Simulation summary

platinum(IV) sulfide in Fd-3m was studied in HSE, where its average volume per atom equals 20.7 Å3/atom. Measurements on PtS2 (P-3m1) find a volume of 18.26 Å³/atom (diffraction).
Within strained cells' levels (r²SCAN, without spin-orbit coupling), PdSnS in P213 (temperature: 600, bands: hse06, carriers: holes, doping: 19) is found to have a hole deformation potential Ξh of 2.2 eV.
ZnIrSbS2 in Pca2_1 was studied in G0W0@r²SCAN, where its calculated difference between the direct and fundamental G0W0 band gaps without excitonic effects equals 0.25 eV.
Within r²SCAN, ZnIn3SnP5 in C222 is found to have a crystallographic density Dx of 4.64 g/cm³, an energy relative to the most stable decomposition products of 8 meV per atom and a cohesive energy (E_coh) of 3.21 eV per atom.
Within r²SCAN+D4, Nb2Si2P5 in R3m is found to have a modulus of rigidity of 41 GPa and a Young's modulus E of 99 GPa.
Within r²SCAN, Nb3W in Cmme is found to have a crystallographic density Dx of 11.02 g/cm³, an energy relative to the most stable decomposition products of 26 meV per atom, a cohesive energy (E_coh) of 6.82 eV per atom and a N(EF) of 1.10 per eV per atom.
Within r²SCAN, Ga4Hf3Ge2O16 in C2/m is found to have a modulus of rigidity of 90 GPa and a Young's modulus E of 236 GPa.
Within r²SCAN, TiSiSe in P4/nmm is found to have a crystallographic density Dx of 4.98 g/cm³, an energy relative to the most stable decomposition products of -1 meV per atom, a cohesive energy (E_coh) of 4.89 eV per atom and a N(EF) of 0.20 per eV per atom.
Ta3Be2GaC in P3m1 was studied in r²SCAN, where its total magnetic moment per atom equals 0.00 μ_B/atom.
Within HSE, Be2GeTe3 in R3m is found to have a calculated lowest direct bandgap of 1.51 eV.
GaAl2N3 in Cmc2_1 was studied in r²SCAN, where its total magnetic moment per atom equals 0.00 μ_B/atom.
rubidium germanium chloride in Pnma was studied in r²SCAN, where its formation enthalpy equals -1.46 eV per atom.
aluminum diboride in P6/mmm was studied in time-dependent r²SCAN, where its energy of the dominant peak in the electron energy-loss spectrum from time-dependent DFT equals 22.6 eV.
Cu2TiSe3 in C222 (temperature: 300) was studied in r²SCAN+rVV10, where its maximum directional lattice thermal conductivity at 300 K from the Boltzmann transport equation with r2SCAN equals 2.01 W/m·K, its directionally averaged lattice thermal conductivity κl at 300 K for a monoisotopic composition (Peierls–Boltzmann equation, r2SCAN) equals 1.49 W/m·K, its four-phonon scattering rate of heat-carrying phonons normalized to their total rate at 300 K (Boltzmann equation, r2SCAN functional) equals 22.8 %, its phonon mean free path at 50% cumulative lattice thermal conductivity at 300 K (BTE, r2SCAN) equals 39.6 nm, its κph,a (300 K, r2SCAN BTE) equals 1.64 W/m·K and its b-axis κl at T = 300 K obtained by solving the BTE with the r²SCAN functional equals 2.01 W/m·K.
Within derived from HSE06, and from the Bethe-Salpeter equation (on r²SCAN's bands, from G0W0's gap), with any spin-orbit correction, sodium orthoniobate in C2/m is found to have a spin-orbit-corrected transition energy of the lowest dipole-allowed exciton of 5.19 eV.
KTe2 in I4/mmm was studied in r²SCAN, for the best-conducting or the mean polarisation, where its lowest plasmon resonance energy (max-conductivity or avg. polarization) equals 4.28 eV.
Sr3CaMn2O8 in P4mm was studied in r²SCAN+U (remark: without scattering by spins), where its κL along a at 300 K (BTE, r2SCAN+U) equals 5.25 W/m·K, its r2SCAN+U phonon thermal conductivity in the b direction at 300 K from the Boltzmann transport equation equals 5.25 W/m·K, its κph ∥ c (300 K, BTE, r2SCAN with Hubbard U) equals 2.68 W/m·K, its phonon thermal conductivity κph in the direction where it is highest, from the Boltzmann equation with r2SCAN+U at 300 K equals 5.25 W/m·K and its average lattice thermal conductivity of the isotopically pure crystal at 300 K (BTE, r2SCAN+U) equals 4.40 W/m·K.
SrFe2O4 in Cmc21 was studied in r²SCAN, where its formation enthalpy equals -2.16 eV per atom.
Within r²SCAN+rVV10, for the best-conducting or the mean polarisation, Sc2Ti5Ge2N10 in P2/m is found to have a lowest plasmon resonance energy (max-conductivity or avg. polarization) of 1.80 eV.
YTc2Si2 in I4/mmm was studied in r²SCAN+rVV10, where its average volume per atom equals 16.9 Å3/atom.
In2SbTe4 in R-3m was studied in rVV10, where its formation enthalpy equals -0.19 eV per atom.
Within PBEsol, with HSE06's band energies, Rb4Au3Br in P4/mmm is found to have a product of the hole mobility and the 3/2 power of the relative DOS effective mass of 11 cm² V⁻¹ s⁻¹ and a μp in the basal plane of a uniaxial (tetragonal, trigonal or hexagonal) crystal of 87 cm² V⁻¹ s⁻¹.
Within r²SCAN+rVV10, LiLa3Y3Al3Se14 in P3 is found to have a total magnetic moment per atom of 0.00 μ_B/atom.
Within r²SCAN, LiYMgWN4 in Pna2_1 is found to have a bulk elastic modulus of 77 GPa.